Simulation summary

HSE06 run on HgCuNaSiS4 in I-4, using the CuAgHgSiS4 cell parameters finished: calculated lowest direct bandgap = 1.994 eV
vdW-DF-C09 run on MoGa in Pnma finished: density of states within about 0.2 eV of the Fermi energy = 1.022 states/eV per atom
PBEsol+D3(BJ) run on GaLiCl3Br in P1 (remark: doubtful) finished: directionally averaged hole effective mass (harmonic mean) = 3.256 m0
r2SCAN run on C14H12O8S4 in P-1, uniaxial ε_[100] = +3.6%, ε_⊥ = 0 (remark: doubtful) finished: m_e* = 3.22 m0
GAM run on Fe-Ga-In compound Fe5GaIn2 in P4/mmm, external pressure of 5 GPa finished: density of states within about 0.4 eV of the Fermi energy = 0.851 states/eV per atom, spin polarization near the Fermi level = -65.66 %, largest on-site spin moment = 2.952 Bohr magnetons
PET-OMat-S (machine-learned potential) run on Mg-Pt-Cd compound Mg3Pt2Cd2 in R-3m finished: c44 = 18.23 GPa, Poisson's ratio (Voigt–Reuss–Hill average) = 0.414, longitudinal wave velocity of the polycrystalline aggregate = 3.426 km/s, transverse acoustic velocity v_T in polycrystalline form = 1.315 km/s, θ_D^el = 164.7 K
MACE-MPA-0 (machine-learned potential) run on TiSi3C4 in Amm2 finished: average volume per atom = 11.2 Å³/atom
rMS-RPBEl run on Fe-Pt compound FePt2 in I4_1/amd, ferromagnetic (110) sheets with alternating magnetization finished: net magnetization = 0.00 Bohr magnetons per atom
HSE06 run on Sc2GeSe4 in P-1 finished: ΔE vs. C2/m order = 14.68 meV atom⁻¹
PBEsol run on copper platinum fluoride CuPtF6 in P-31c finished: average volume per atom = 12.0 Å³/atom [experimental value: CuPtF6 (P-1): volume 12.28 Å³/atom (diffraction)]
WC run on Y-Pt-Zn compound Y2PtZn in P4/mmm finished: average volume per atom = 21.0 Å³/atom
mTASK run on lithium bismuth antimonide Li9BiSb2 in Immm, (001) plane strained biaxially by +1.5% finished: directionally averaged hole effective mass (harmonic mean) = 0.351 m0
r²SCAN+rVV10 run on hafnium tin platinum sulfide HfSnPt2S8 in P2/m, (001) plane strained biaxially by -2% finished: energy difference ΔE with respect to the unstrained lattice = 10.41 meV atom⁻¹, mean biaxial stress (tension positive) = -4.068 GPa
PBEsol run on PdNi3 in Imm2, spins alternating (100) planes finished: net magnetization = 0.00 Bohr magnetons per atom [experimental value: Ni0.75Pd0.25 (alloy, Fm-3m): saturation moment per atom 0.59 μB]
PBEsol run on Sc4Ni6SiGe in P-3m1, -0.8% uniaxial strain along [11-20] finished: calculated E_gap = 0.00 eV
r2SCAN run on ordered Zr0.5Ti0.5N in C2/m, -1.5% uniaxial strain parallel to [100] finished: density of states within about 0.2 eV of the Fermi energy = 0.393 states/eV per atom, energy difference ΔE with respect to the unstrained lattice = 2.931 meV atom⁻¹, uniaxial stress (tension positive) = -5.618 GPa
r²SCAN+D3(BJ) run on lead fluoride PbF4 in C2/c finished: ρ_calc = 7.507 g/cm³, average distance from each atom to its closest neighbor = 2.171 angstrom, unit-cell edge length a = 9.893 angstrom, b-axis length = 5.083 angstrom, unit cell dimension c = 5.084 angstrom, lattice angle β of the conventional cell = 101.4 deg [experimental value: PbF4 (I4/mmm): density 6.7 g/cm³ (293 K)]
rVV10 run on W-Pt compound WPt7 in Fm-3m finished: average volume per atom = 16.1 Å³/atom
HSE12s run on Mg-Ni-Cd compound Mg2NiCd in Fm-3m finished: frequency of the lowest Γ-point optical mode (negative values denote imaginary frequencies) = 74.95 1/cm
PBEsol run on Rb3NbTe4 in I-43m finished: frequency of the lowest Γ-point optical mode (negative values denote imaginary frequencies) = 37.40 1/cm, Δn (n_e − n_o) = 0.000
PBEsol run on Co-Ni-Cu compound CoNiCu3 in Fmm2, Fmm2-type ordering finished: density of states within about 0.4 eV of the Fermi energy = 0.707 states/eV per atom, spin polarization near the Fermi level = -48.51 %, largest on-site spin moment = 1.625 Bohr magnetons, ΔE vs. I4mm order = 1.414 meV atom⁻¹
r²SCAN+rVV10 run on K2SrTa2O7 in I4/mmm finished: directionally averaged hole effective mass (harmonic mean) = 1.939 m0
PET-OMat-S (machine-learned potential) run on V-Co-Pd compound V2CoPd9 in P4/mmm (remark: without LO-TO splitting) finished: highest optical phonon frequency at Γ = 210 1/cm
r2SCAN run on titanium tantalum carbide Ti4TaC5 in I4/m, external pressure of 15 GPa finished: ΔV/V_0 = -4.769 %
LDA run on lutetium molybdenum carbide Lu2Mo2C3 in C2/m, (001) plane strained biaxially by -1.5% finished: density of states within about 0.2 eV of the Fermi energy = 0.308 states/eV per atom
PBEsol run on barium magnesium arsenide Ba2MgAs2 in Cmc2_1 finished: formation energy per atom = -1.07 eV per atom
PBEsol run on Ti2Ag3 in P4/nmm finished: net magnetization = 0.11 Bohr magnetons per atom
PBEsol+DMFT run on SiMnSe4 in C2/m, (100) plane strained biaxially by -1% finished: calculated E_gap = 0.00 eV
PET-OMat-S (machine-learned potential) run on barium tin sulfide Ba3SnS4 in P4/mmm finished: average volume per atom = 31.8 Å³/atom
LDA run on C10H10Au2Cl2N2O2 in P-1 (remark: doubtful: it includes the strain energy of another functional's geometry) finished: formation energy per atom = -0.17 eV per atom
PET-OMat-S (machine-learned potential) run on barium tin sulfide Ba5SnS6 in C2/m, (100) plane strained biaxially by +3% finished: energy difference ΔE with respect to the unstrained lattice = 11.74 meV atom⁻¹, mean biaxial stress (tension positive) = 1.925 GPa
PBEsol run on cadmium lanthanum manganese oxide CdLa2MnO6 in R-3 finished: Hill-averaged shear modulus G_H = 35.12 GPa, polycrystalline Young's modulus (Hill) = 97.51 GPa, c11 = 236.3 GPa, c12 = 126.7 GPa, c13 = 91.45 GPa, c33 = 224.6 GPa